Formation energy: calculated and measured

Ni(IO3)2·2H2O (Pbca)
- calculated, r²SCAN+rVV10: -0.78 eV/atom
- measured: -263.9 kcal/mol for Ni(IO3)2(H2O)2, or -0.7629 eV/atom (formation enthalpy, β, 298 K)

C2H2O4 (P21/c)
- calculated, r²SCAN+D4: -1.07 eV/atom
- calculated, r²SCAN+rVV10: -1.085 eV/atom
- measured: -827.5 kJ/mol, or -1.072 eV/atom (formation enthalpy, powder, 298.15 K, solution calorimetry)

ZrBr3 (P63/mcm)
- calculated, r²SCAN+D4: -1.6 eV/atom
- calculated, r²SCAN+rVV10: -1.582 eV/atom
- measured: -636 kJ/mol, or -1.648 eV/atom (formation enthalpy, hexagonal, 298 K)
- measured: -632 kJ/mol, or -1.64 eV/atom (formation enthalpy, hexagonal)

orcelite (Ni5As2)
- calculated, DFT (r2SCAN): -0.215 eV/atom
- measured: -251.1 kJ/mol, or -0.37178 eV/atom (formation enthalpy, single crystal, 298.15 K)

monoclinic CsH2PO4 (P21/m)
- calculated, DFT (LDA): -2.146 eV/atom
- calculated, PBE+D3: -1.878 eV/atom
- calculated, hybrid DFT (HSE06): -1.903 eV/atom
- calculated, r²SCAN+rVV10: -1.997 eV/atom
- calculated, rev-vdW-DF2: -1.895 eV/atom
- calculated, DFT (PBE): -1.831 eV/atom
- calculated, PBE0: -1.909 eV/atom
- calculated, DFT (PBEsol): -1.926 eV/atom
- measured: -374 kcal/mol, or -2.027 eV/atom (formation enthalpy, 298 K)

Cr3Ga (Pm-3n)
- calculated, SevenNet-l3i5 (machine-learned potential): -0.114 eV/atom
- calculated, DFT (PBEsol): -0.08 eV/atom
- calculated, DFT (PBE): -0.037 eV/atom
- calculated, DFT (r2SCAN): -0.007 eV/atom
- calculated, PET-OMat-S (machine-learned potential): 0.016 eV/atom
- calculated, MACE-MPA-0 (machine-learned potential): -0.04 eV/atom
- calculated, DFT (LDA): -0.093 eV/atom
- calculated, MS-PBEl: 0.08 eV/atom
- measured: -47.2 kJ/mol, or -0.1223 eV/atom (formation enthalpy, powder, 298 K, direct synthesis calorimetry)
- measured: -47.1 kJ/mol, or -0.122 eV per atom (formation enthalpy, give or take 0.019, by high-temperature direct synthesis calorimetry)

monoclinic Gd2O3 (C2/m)
- calculated, DFT (r2SCAN): -3.701 eV/atom
- calculated, MACE-MPA-0 (machine-learned potential): -3.602 eV/atom
- calculated, DFT (PBEsol): -3.565 eV/atom
- calculated, DFT (PBE): -3.423 eV/atom
- calculated, SevenNet-l3i5 (machine-learned potential): -3.451 eV/atom
- calculated, r²SCAN+rVV10: -3.778 eV/atom
- calculated, hybrid DFT (HSE06): -3.519 eV/atom
- measured: -433.9 kcal/mol, or -3.763 eV/atom (formation enthalpy, B form, 298 K)
- measured: -1819.6 kJ/mol, or -3.7718 eV/atom (formation enthalpy, monoclinic, 298 K)
- measured: -1816 kJ/mol, or -3.7635 eV/atom (formation enthalpy, B-type (monoclinic), 298.15 K, combustion calorimetry)

ICl3 (P-1)
- calculated, r²SCAN+rVV10: -0.355 eV/atom
- calculated, r²SCAN+D4: -0.334 eV/atom
- calculated, r²SCAN+D3(BJ): -0.424 eV/atom
- calculated, rev-vdW-DF2: -0.349 eV/atom
- measured: -89.5 kJ/mol, or -0.232 eV/atom (formation enthalpy, 298 K)
- measured: -89 kJ/mol, or -0.231 eV/atom (formation enthalpy, 298 K)